With GGA-PBEsol, we obtain for tetragonal NaFeSe2 [#119] (remark: not the ground state) a density of 4.788 g/cm^3, a mean nearest-neighbour distance of 2.474 Å, a unit-cell edge length a of 3.810 Å, a c-axis length of 11.31 Å and an average nearest-neighbor distance at the 4-coordinate Fe site of 2.248 Å.

With r²SCAN, we obtain for cubic NbV2Mo [#216] a density of 8.044 g/cm^3, a mean nearest-neighbour distance of 2.691 Å, a unit-cell edge length a of 6.215 Å and an average nearest-neighbor distance at the 8-coordinate V site of 2.691 Å.

Calculations on Ta3W2Mo [Cmmm] with r²SCAN yield a density of 16.61 g/cm^3, a mean nearest-neighbour distance of 2.738 Å, a unit-cell edge length a of 3.219 Å, a b-axis length of 13.70 Å, a c-axis length of 4.561 Å and a mean interatomic distance between tungsten and its 8 nearest neighbouring atoms of 2.782 Å.

With GGA-PBEsol, we obtain for W10AgAu [C2/m] a density of 18.66 g/cm^3, a mean nearest-neighbour distance of 2.672 Å, a unit-cell edge length a of 6.484 Å, a b-axis length of 8.907 Å, a c-axis length of 6.800 Å and a conventional unit cell angle β of 103.8 °.

Calculations on tetragonal DyRh2PtB [#123] with GGA-PBEsol yield a density of 13.04 g/cm^3, a mean nearest-neighbour distance of 2.263 Å, a unit-cell edge length a of 4.185 Å, a c-axis length of 4.176 Å and an average nearest-neighbor distance at the 12-coordinate Dy site of 2.957 Å.

With r²SCAN, we obtain for hexagonal CsCaP [#189] a density of 3.402 g/cm^3, a mean nearest-neighbour distance of 3.300 Å, a unit-cell edge length a of 8.656 Å, a c-axis length of 4.602 Å and an average nearest-neighbor distance at the 12-coordinate Cs site of 3.623 Å.

Calculations on tetragonal CoCu2In [#123] with r²SCAN (remark: doubtful: the run may have ended in a false, metastable or unconverged electronic or spin state) yield a density of 9.471 g/cm^3, a mean nearest-neighbour distance of 2.599 Å, a unit-cell edge length a of 3.676 Å, a c-axis length of 3.903 Å and an average nearest-neighbor distance at the 12-coordinate Co site of 2.654 Å.

With HSE, we obtain for monoclinic InGa3Al2P6 [#8] a density of 3.668 g/cm^3, a mean nearest-neighbour distance of 2.376 Å, a unit-cell edge length a of 20.37 Å, a b-axis length of 3.915 Å, a c-axis length of 6.785 Å and a conventional unit cell angle β of 109.4 °.

Calculations on Zr2RhZn [Fm-3m] with r²SCAN yield a density of 8.037 g/cm^3, a mean nearest-neighbour distance of 2.866 Å, a unit-cell edge length a of 6.618 Å and an average nearest-neighbor distance at the 8-coordinate Zr site of 2.866 Å.

Calculations on tetragonal CaCuGaAl2 [#107] with r²SCAN yield a density of 4.092 g/cm^3, a mean nearest-neighbour distance of 2.583 Å, a unit-cell edge length a of 4.099 Å, a c-axis length of 10.98 Å and an average nearest-neighbor distance at the 5-coordinate Cu site of 2.468 Å.

With GGA-PBEsol, we obtain for LaInSe2 [Amm2] a density of 6.709 g/cm^3, a mean nearest-neighbour distance of 2.843 Å, a unit-cell edge length a of 4.412 Å, a b-axis length of 4.115 Å, a c-axis length of 11.22 Å and an avg. 1NN shell distance (Se site) of 3.031 Å.

Calculations on triclinic Fe4AsP3Te4 [#1] with HSE yield a density of 7.515 g/cm^3, a mean nearest-neighbour distance of 2.328 Å, a unit-cell edge length a of 5.979 Å, a b-axis length of 6.036 Å, a c-axis length of 6.036 Å and a mean interatomic distance between phosphorus and its 3 nearest neighbouring atoms of 2.233 Å.

With GGA-PBEsol, we obtain for monoclinic Au2Al [#11] a density of 13.87 g/cm^3, a mean nearest-neighbour distance of 2.569 Å, a unit-cell edge length a of 4.341 Å, a b-axis length of 3.625 Å, a c-axis length of 6.715 Å and a conventional unit cell angle β of 107.5 °.

With r²SCAN, we obtain for ZrAlB4 [Pmmm] (1 + 1 superlattice) a density of 4.752 g/cm^3, a mean nearest-neighbour distance of 1.985 Å, a unit-cell edge length a of 3.104 Å, a b-axis length of 3.422 Å, a c-axis length of 5.312 Å and a mean interatomic distance between zirconium and its 12 nearest neighbouring atoms of 2.486 Å.

Calculations on trigonal TaVCN [#164] with r²SCAN yield a density of 10.54 g/cm^3, a mean nearest-neighbour distance of 2.143 Å, a unit-cell edge length a of 2.934 Å, a c-axis length of 10.90 Å and an average nearest-neighbor distance at the 6-coordinate V site of 2.124 Å.

With r2SCAN+rVV10, we obtain for monoclinic Sn2SeS [#6] a density of 5.650 g/cm^3, a mean nearest-neighbour distance of 2.673 Å, a mean interatomic distance between sulfur and its 3 nearest neighbouring atoms of 2.664 Å and a mean interatomic distance between selenium and its 3 nearest neighbouring atoms of 2.793 Å.

Calculations on L10 ZnPt with r²SCAN (remark: doubtful: two programs disagree under PBEsol) yield a density of 15.29 g/cm^3.

Calculations on VB3 [R-3m] with r²SCAN yield a density of 4.123 g/cm^3, a mean nearest-neighbour distance of 1.847 Å, a unit-cell edge length a of 5.178 Å, a c-axis length of 8.677 Å and an average nearest-neighbor distance at the 12-coordinate V site of 2.253 Å.

With HSE06+D3, we obtain for rhombohedral CAsO3 [#166] a density of 3.894 g/cm^3, a mean nearest-neighbour distance of 1.491 Å, a unit-cell edge length a of 4.740 Å, a c-axis length of 17.74 Å and an average nearest-neighbor distance at the 6-coordinate As site of 2.373 Å.

With r²SCAN, we obtain for tetragonal Ti2Pt2SiGe [#115] a density of 9.439 g/cm^3, a mean nearest-neighbour distance of 2.551 Å, a mean interatomic distance between germanium and its 4 nearest neighbouring atoms of 2.583 Å and a mean interatomic distance between silicon and its 4 nearest neighbouring atoms of 2.535 Å.

Calculations on LaCuPdIn [R3m] with r²SCAN yield a density of 8.031 g/cm^3, a mean nearest-neighbour distance of 2.768 Å, a unit-cell edge length a of 4.615 Å, a c-axis length of 14.25 Å and an average nearest-neighbor distance at the 10-coordinate Cu site of 2.943 Å.

With GGA-PBEsol, we obtain for tetragonal LaGd2In3 [#123] a density of 8.283 g/cm^3, a mean nearest-neighbour distance of 3.301 Å, a unit-cell edge length a of 3.427 Å, a c-axis length of 13.62 Å and an average nearest-neighbor distance at the 8-coordinate Gd site of 3.282 Å.

With r²SCAN, we obtain for tetragonal LaTiPt2Ga [#119] a density of 10.76 g/cm^3, a mean nearest-neighbour distance of 2.723 Å, a unit-cell edge length a of 4.122 Å, a c-axis length of 11.75 Å and an average nearest-neighbor distance at the 5-coordinate Pt site of 2.621 Å.

Calculations on trigonal HfZr2TaN4 [#156] with r²SCAN yield a density of 10.76 g/cm^3, a mean nearest-neighbour distance of 2.236 Å, a unit-cell edge length a of 3.111 Å, a c-axis length of 11.01 Å and an average nearest-neighbor distance at the 6-coordinate Ta site of 2.220 Å.

With r²SCAN, we obtain for orthorhombic Nb2O5 [#59] a density of 4.495 g/cm^3, a unit-cell edge length a of 3.823 Å, a b-axis length of 12.92 Å, a c-axis length of 3.977 Å and an average nearest-neighbor distance at the 6-coordinate Nb site of 2.011 Å. In experiments on Nb2O5 (phase not stated), the density is 4.5 g/cm³.

Calculations on tetragonal GaAl4Sb5 [#119] with r²SCAN yield a density of 4.448 g/cm^3, a mean nearest-neighbour distance of 2.671 Å, a unit-cell edge length a of 4.372 Å, a c-axis length of 30.72 Å and an average nearest-neighbor distance at the 4-coordinate Sb site of 2.672 Å.

With r²SCAN, we obtain for orthorhombic TaAl2W6Ti3 [#44] a density of 12.80 g/cm^3, a mean nearest-neighbour distance of 2.665 Å, a unit-cell edge length a of 4.454 Å, a b-axis length of 9.847 Å, a c-axis length of 8.764 Å and a mean interatomic distance between tantalum and its 14 nearest neighbouring atoms of 2.947 Å.

With r²SCAN, we obtain for rhombohedral SrPbF4 [#166] a density of 6.124 g/cm^3, a mean nearest-neighbour distance of 2.519 Å, a unit-cell edge length a of 4.145 Å, a c-axis length of 20.28 Å and an average nearest-neighbor distance at the 8-coordinate Pb site of 2.553 Å.

Calculations on rhombohedral LaNiAuGa [#160] with r²SCAN yield a density of 9.424 g/cm^3, a mean nearest-neighbour distance of 2.688 Å, a unit-cell edge length a of 4.306 Å, a c-axis length of 15.28 Å and an average nearest-neighbor distance at the 10-coordinate Au site of 2.883 Å.

With GGA-PBEsol, we obtain for antiperovskite Co3MgC a density of 6.832 g/cm^3, a mean nearest-neighbour distance of 2.018 Å, a unit-cell edge length a of 3.728 Å and an average nearest-neighbor distance at the 12-coordinate Mg site of 2.636 Å. Measurements on Co3MgC (Pm-3m) find a = 3.802 Å (powder X-ray diffraction).

Calculations on tetragonal RbZn4P2As [#123] with HSE yield a density of 4.602 g/cm^3, a mean nearest-neighbour distance of 2.602 Å, a unit-cell edge length a of 4.110 Å, a c-axis length of 10.33 Å and an average nearest-neighbor distance at the 4-coordinate Zn site of 2.532 Å.

Calculations on VSbO5 [P4/nmm] with HSE06+D3 yield a density of 4.363 g/cm^3, a mean nearest-neighbour distance of 1.784 Å, a unit-cell edge length a of 6.717 Å and an average nearest-neighbor distance at the 4-coordinate Sb site of 1.871 Å.